Within DFT-PBEsol, GeC7 in P-43m is found to have a hole conductivity effective mass (directional harmonic mean) of 0.351 m0.
Measurements on FeSi (P213) find a bulk modulus of 168 GPa (B20 cubic, 300 K, high-pressure powder XRD). Within PET-OMAD-S (machine-learned potential), ε-FeSi in P2₁3, No. 198 is found to have a bulk modulus K of 213 GPa.
tetragonal SrCaCo₂O₄ in I4/mmm, No. 139 was studied in MACE-MPA-0 (machine-learned potential), where its mean atomic volume equals 13 Å³ per atom.
Within DFT-r2SCAN, Li13Sn5 in P-3m1 is found to have a D(E) averaged from about 0.4 eV below to about 0.4 eV above EF of 0.176 states/eV per atom.
In experiments on SiC (F-43m), the smallest direct gap is 6.0 eV (3C, 298 K). Within GW (G0W0 from PBE), 3C-SiC in F-43m is found to have a calculated direct band gap of 5.577 eV.
Within DFT-PBEsol, trigonal ScYAlN₃ in P3m1, No. 156 is found to have a static dielectric constant of 13.
orthorhombic Ga₃AlP₄ in Pmm2, No. 25 (-3% uniaxial strain along [001], other dimensions held) was studied in DFT-PBE, where its mean nearest-neighbor separation equals 2.358 Å, its minimum first-shell distance around Al equals 2.355 Å and its largest Al–ligand distance in the first coordination shell equals 2.357 Å.
Within DFT (LDA), beta-Sn₃N₄ is found to have a mean nearest-neighbor separation of 2.016 Å, an a-axis lattice constant of 8.766 Å, a c of 3.413 Å and a mean Sn-site bond distance (CN = 4) of 2.027 Å.